DFT results

| Compound | Space group | Theory | Remark | Formation energy [eV per atom] | experiment |
|---|---|---|---|---|---|
| B4Mo2Ti | Immm | HSE06 | - | -0.79 | - |
| CaF6HgZn | Imm2 | HSE06 | doubtful: it includes the strain energy of another functional's geometry | -2.61 | - |
| Al2BiLiO6 | R3 | r²SCAN+D3(BJ) | - | -2.29 | - |
| Ag2CdGeSe2Te2 | C2 | r²SCAN+SOC | doubtful: it includes the strain energy of another functional's geometry | -0.28 | - |
| AgGaSrZn | R3m | PET-OMat-S (machine-learned potential) | - | -0.27 | - |
| calcium iodide | P42/mnm | r²SCAN | - | -1.98 | CaI2 (CdI2 type, P-3m1): formation enthalpy = -127.8 kcal/mol (298 K) |
| SbPO5 | P4/nmm | SevenNet-0 (machine-learned potential) | - | -1.73 | - |
| As6Mg4NbV | Cm | WC | doubtful: it includes the strain energy of another functional's geometry | -0.26 | - |
| AuPdPtTi | I-4m2 | optPBE-vdW | doubtful: it includes the strain energy of another functional's geometry | -0.63 | - |
| GaTi2 | I4/mmm | PET-OMAD-S (machine-learned potential) | - | -0.37 | GaTi2 (P63/mmc): formation enthalpy = -117 kJ/mol (powder, 298 K, direct synthesis calorimetry) |
| BiInS6Sb2 | R3m | r²SCAN+D3(BJ)-ATM | - | -0.47 | - |
| LiNa5O6 | Cm | PBEsol | - | -1.10 | - |
| HfZrNbTe6 | P3m1 | r²SCAN | doubtful: it includes the strain energy of another functional's geometry | -0.83 | - |
| Mg5S2SeTe2 | R3m | r²SCAN | - | -1.33 | - |
| Al3Cu2NiY3 | P-62m | MACE-MPA-0 (machine-learned potential) | - | -0.53 | - |
| Na2AcYTe4 | P2/m | PET-OMat-S (machine-learned potential) | - | -1.36 | - |
| Ga7NP6 | I-4m2 | LDA | doubtful: it includes the strain energy of another functional's geometry | -0.37 | - |
| L12 TaIr3 | Pm-3m | PBEsol | - | -0.69 | - |
| InAlPAs | R3m | r²SCAN | - | -0.51 | - |
| Hf2ZrSnSe6S2 | C2 | r²SCAN+rVV10 | - | -1.30 | - |
| Y2VBiO8 | I-4m2 | r²SCAN | - | -2.64 | - |
| AlSe4Ta | P2/c | PBEsol | - | -0.64 | - |
| AlCu2Rh | F-43m | MS-PBEl | - | -0.41 | - |
| GaI5Rb4 | I4 | PBEsol | - | -1.39 | - |